r2SCAN predicts that B2 nitinol has a magnetic moment of 0.00 μB/atom.
vdW-DF3-opt2 predicts that CeB4 (P4/mbm) has a magnetic moment of 0.00 μB/atom.
PBE+U predicts that orthorhombic chromium(II) orthosilicate (Fddd, #70) (remark: in its own antiferromagnetic order) has a magnetic moment of 0.00 μB/atom.
SCAN gives orthorhombic iridium monosilicide a magnetic moment of 0.00 μB/atom.
RPBE predicts that orthorhombic perovskite NaOsO$_3$ (remark: in its own antiferromagnetic order) has a magnetic moment of 0.00 μB/atom.
BEEF-vdW predicts that A15 Cr$_3$Ir (remark: in its own antiferromagnetic order) has a magnetic moment of 0.00 μB/atom.
r2SCAN gives D022 vanadium trialuminide a magnetic moment of 0.00 μB/atom.
vdW-DF3-opt2 gives zircon-type cerium vanadate a magnetic moment of 0.17 μB/atom.
MS2 gives tetragonal trinickel phosphide a magnetic moment of 0.00 μB/atom.
vdW-DF2 predicts that fluorite-type LaH2 (Fm-3m) has a magnetic moment of 0.00 μB/atom.
Experiment gives YMnO3 (hexagonal, P63cm) a saturation moment per atom of 0.04 μB (in a saturating field, average per Mn over oxygen-deficient strained film on Al2O3 with coexisting ferromagnetic and antiferromagnetic regions, SQUID magnetometry). vdW-DF3-opt2 predicts that hexagonal yttrium manganite (P6$_3$cm, #185) (remark: in its own antiferromagnetic order) has a magnetic moment of 0.00 μB/atom.
PBEsol predicts that spherocobaltite (cobalt carbonate) (remark: in its own antiferromagnetic order) has a magnetic moment of 0.00 μB/atom.
HSEsol gives cubic trivanadium silicide a magnetic moment of 0.22 μB/atom.
r2SCAN+D3 gives covellite copper monosulfide a magnetic moment of 0.00 μB/atom.
Experiment gives GdRh (phase not stated) a saturation moment per atom of 3.3 μB (4.2 K). PBE0 gives CsCl-type GdRh a magnetic moment of 3.44 μB/atom.
optB88-vdW predicts that Rh2VSn (I4/mmm) has a magnetic moment of 0.32 μB/atom.
Experiment gives HgCr2Se4 (Fd-3m) a saturation moment per atom of 0.8 μB (spinel). r2SCAN0 gives spinel mercury chromium selenide a magnetic moment of 0.86 μB/atom.
r2SCAN gives rocksalt niobium monocarbide (Fm$\bar{3}$m, #225) a magnetic moment of 0.00 μB/atom.
BLYP predicts that filled skutterudite LaRu$_4$P$_{12}$ has a magnetic moment of 0.00 μB/atom.
vdW-DF3-opt2 gives tolbachite (copper(II) chloride) (remark: in its own antiferromagnetic order) a magnetic moment of 0.00 μB/atom.
In experiments on EuTiO3 (I4/mcm), the saturation moment per atom is 1.386 μB (powder, in a saturating field, 1.3 K, saturation magnetisation above 1.4 T). B3LYP predicts that cubic ETO (Pm$\bar{3}$m, #221) (remark: in its own antiferromagnetic order) has a magnetic moment of 0.00 μB/atom.
revPBE gives ThMn12-type titanium beryllide a magnetic moment of 0.00 μB/atom.
r2SCAN+D3 predicts that cubic HoRh (Pm$\bar{3}$m, #221) (remark: 4f moments left out) has a magnetic moment of 0.00 μB/atom.
Measurements on Er (P63/mmc) find a saturation moment per atom of 9.1 μB. vdW-DF3-opt2 gives hcp erbium (remark: 4f moments left out) a magnetic moment of 0.00 μB/atom.
Experimentally, Co3Sn2S2 (R-3m) has a saturation moment per atom of 0.12 μB (shandite, single crystal, 5 K, VSM hysteresis loop with fit). MS2 predicts that shandite-type Co$_3$Sn$_2$S$_2$ has a magnetic moment of 0.14 μB/atom.
AM05 predicts that rhombohedral LuCo$_3$ (R$\bar{3}$m, #166) has a magnetic moment of 0.89 μB/atom.
SCAN predicts that B19 TiPd (Pmma) (remark: in its own antiferromagnetic order) has a magnetic moment of 0.00 μB/atom.
When MgFe2O4 (spinel, Fd-3m) is measured, the saturation moment per atom is 0.157 μB (0 K). optB86b-vdW predicts that orthorhombic magnesium ferrite (Imma, #74) has a magnetic moment of 0.01 μB/atom.
revTPSS gives monoclinic NaVSi$_2$O$_6$ (C2/c, #15) a magnetic moment of 0.20 μB/atom.
revPBE gives filled skutterudite CeFe4P12 (Im-3) a magnetic moment of 0.00 μB/atom.
B3LYP predicts that hexagonal Mn$_3$Sn (P6$_3$/mmc, #194) (remark: in its own antiferromagnetic order) has a magnetic moment of 0.00 μB/atom.
BEEF-vdW predicts that hexagonal chromium monohydride (P6$_3$/mmc, #194) has a magnetic moment of 0.00 μB/atom.